Calculated properties

Ni₄AuCuSn₂ in No. 166; DFT-PBE; lowest optical phonon frequency at Γ (imaginary shown as negative): 70.52 cm-1
CuAl in R-3m; CHGNet 0.3.0 (machine-learned potential); cell volume per atom: 14.0 A^3/atom [experiment: CuAl (C2/m): volume = 14.03 Å³/atom (diffraction)]
Ta₅NbN₆ in No. 8, -3% [010] uniaxial strain; PET-OMat-S (machine-learned potential); cell volume per atom: 11.4 A^3/atom
ordered Hg₀.₅Zn₀.₅S in No. 160; DFT-PBE; lowest optical phonon frequency at Γ (imaginary shown as negative): 38.87 cm-1
RbSbRu₂O₆ in No. 123; DFT-PBE; density of electronic states g(E) within roughly 0.2 eV on either side of the Fermi level: 0.447 states/eV per atom
WTiO4 in Pmn21, +2% biaxial strain in the (001) plane; MS2; density of electronic states g(E) within roughly 0.4 eV on either side of the Fermi level: 0.409 states/eV per atom
CoMo in No. 221; CHGNet 0.3.0 (machine-learned potential) (remark: doubtful: the cell is unstable against strain in DFT); elastic stiffness constant C11: 121.6 GPa; elastic stiffness constant C12: 234.0 GPa; elastic stiffness constant C44: 48.14 GPa
Bi3Sb in R3m; DFT (LDA); theoretical band-gap energy: 0.00 eV